Within rVV10, As2Te3 in P-1 is found to have a computed HOMO-LUMO energy gap ΔEHL of 0.093 eV.
Ca4IrO6 in R-3c was studied in HSE06, where its computed HOMO-LUMO energy gap ΔEHL equals 0.987 eV and its max. atomic spin moment ms equals 0.688 μB. Experimentally, it has an ordered moment of 0.42 μB (for Ir, 4 K, neutron powder diffraction).
A vanadium dopant on an Al site in 2H-AgAlO2 (sublattice concentration 1/8) was studied in r2SCAN (remark: doubtful), where its computed HOMO-LUMO energy gap ΔEHL equals 0.310 eV.
Within HSE06, a neutral vacant O site (site 1 of 3) in KVS2O8 in C2/m (cell size N_atoms = 36) is found to have a computed HOMO-LUMO energy gap ΔEHL of 2.803 eV, a net spin magnetic moment per cell of 6 μB and a max. atomic spin moment ms of 1.880 μB.
Within GFN1-xTB (tight binding), a neutral Se-on-Ti antisite in a sheet of Zr2TiSe6 (cell size N_atoms = 36) is found to have a computed HOMO-LUMO energy gap ΔEHL of 0.000 eV.
Within vdW-DF-cx, SrSi2-type BaSi2 (remark: doubtful: the k-points may have missed a band edge, or a crossing of bands) is found to have a computed HOMO-LUMO energy gap ΔEHL of 0.084 eV.
A Li dopant on a Ta site in fergusonite GdTaO4 in C2/c (sublattice concentration 1/4) was studied in HISS, where its computed HOMO-LUMO energy gap ΔEHL equals 3.487 eV, its net spin magnetic moment per cell equals 24 μB and its max. atomic spin moment ms equals 6.946 μB.
Within r2SCAN, P substituting for Te (next to 2 Ac, 3 Na and 1 Sb) in Na2AcSbTe4 in P2/m (1 in 16) is found to have a computed HOMO-LUMO energy gap ΔEHL of 0.000 eV.
Within PBEsol, a neutral As-on-In antisite (next to 3 As and 1 Sb) in ordered InAs0.875Sb0.125 in P-4m2 (cell size N_atoms = 32) is found to have a computed HOMO-LUMO energy gap ΔEHL of 0.186 eV.
Within DD-RSH-CAM, a neutral vacant O site (site 5 of 8) in ordered Mg0.625Zn0.375O in Pm (cell size N_atoms = 32) is found to have a computed HOMO-LUMO energy gap ΔEHL of 2.604 eV.
A Sr dopant on a K site in KInH in R-3m (sublattice concentration 1/8) was studied in GAM, where its computed HOMO-LUMO energy gap ΔEHL equals 0.000 eV.
Within HSE06, a Sb dopant on a Ge site (next to 1 S and 2 Se) in Ge7S3SeTe3 in P1 (sublattice concentration 1/14) (remark: doubtful: it relaxed to a cell whose proportions differ from the given one's by over 8%) is found to have a computed HOMO-LUMO energy gap ΔEHL of 0.000 eV.
An Al dopant on a Ga site (next to 3 P and 1 Sb) in In2Ga4P3Sb3 in P3m1 (25% Al substitution) was studied in HSE12s+SOC, where its computed HOMO-LUMO energy gap ΔEHL equals 0.000 eV.
An I dopant on a Cl site in Cs2SnCl4Br2 in I4/mmm (sublattice concentration 1/16) was studied in PBEsol, where its computed HOMO-LUMO energy gap ΔEHL equals 1.565 eV.
hexagonal Ge2Bi2Te5 in P-3m1 was studied in LDA, where its computed HOMO-LUMO energy gap ΔEHL equals 0.000 eV.
A Si dopant on an Al site in Cs2LiAlCl6 in Fm-3m (sublattice concentration 1/4) was studied in LDA, where its computed HOMO-LUMO energy gap ΔEHL equals 0.181 eV.
Within HSE06, In2GaAs2Sb in Pmm2 is found to have a computed HOMO-LUMO energy gap ΔEHL of 0.168 eV.
A neutral B-on-P antisite (site 2 of 6) in GaAlBP3 in P3m1 (cell size N_atoms = 48) was studied in r2SCAN, where its computed HOMO-LUMO energy gap ΔEHL equals 0.000 eV.
The neutral Cd self-interstitial in Cd5ZnS3Te3 in Cm (cell size N_atoms = 36) was studied in HSE06, where its computed HOMO-LUMO energy gap ΔEHL equals 0.000 eV.
A Pt dopant on a Sn site in stannite Cu2HgSnSe4 (sublattice concentration 1/4) was studied in r2SCAN, where its computed HOMO-LUMO energy gap ΔEHL equals 0.000 eV.
A neutral Hf-on-Pt antisite in Hf2Pt2AlSb in Fdd2 (24-atom cell) was studied in r²SCAN+rVV10, where its computed HOMO-LUMO energy gap ΔEHL equals 0.000 eV.
Within HSE06, a neutral Ge-on-Si antisite (next to 4 Ge) in SiGe in R3 (32-atom cell) is found to have a computed HOMO-LUMO energy gap ΔEHL of 0.000 eV.
Within r2SCAN, a Fe dopant on a Mo site (site 1 of 2) in ordered W0.5Mo0.5Se0.5Te1.5 in P3m1 (sublattice concentration 1/6) is found to have a computed HOMO-LUMO energy gap ΔEHL of 0.000 eV.
Within DD-RSH-CAM, a neutral vacant P site (site 4 of 5) in In5GaP5Sb in Pmm2 (cell size N_atoms = 24) is found to have a computed HOMO-LUMO energy gap ΔEHL of 0.000 eV.
nevskite (BiSe) in P-3m1 was studied in optB86b-vdW, where its computed HOMO-LUMO energy gap ΔEHL equals 0.000 eV.
The neutral Sb self-interstitial in YZnSbO in P4/nmm (cell size N_atoms = 32) was studied in WC, where its computed HOMO-LUMO energy gap ΔEHL equals 0.000 eV.
Within HSE06+D3(BJ), a neutral Ti interstitial in TiBr2 in C2/m (36-atom cell) (remark: doubtful) is found to have a computed HOMO-LUMO energy gap ΔEHL of 0.955 eV.
ordered Cd0.6Hg0.4S0.8Te0.2 in Imm2 was studied in MS1, where its computed HOMO-LUMO energy gap ΔEHL equals 0.141 eV.
A neutral vacant P site (site 2 of 2) in In7P2Sb5 in Cm (cell size N_atoms = 42) was studied in r2SCAN, where its computed HOMO-LUMO energy gap ΔEHL equals 0.000 eV.
RaCuB2O5 in C2 was studied in HSE06, where its computed HOMO-LUMO energy gap ΔEHL equals 3.877 eV and its max. atomic spin moment ms equals 0.756 μB.
Within PBEsol, a Bi dopant on a Sn site in In2SnTe in I-42d (sublattice concentration 1/8) is found to have a computed HOMO-LUMO energy gap ΔEHL of 0.000 eV.
A neutral Ga vacancy (site 4 of 4) in In3Ga5P2As6 in C2 (32-atom cell) was studied in PBEsol, where its computed HOMO-LUMO energy gap ΔEHL equals 0.000 eV.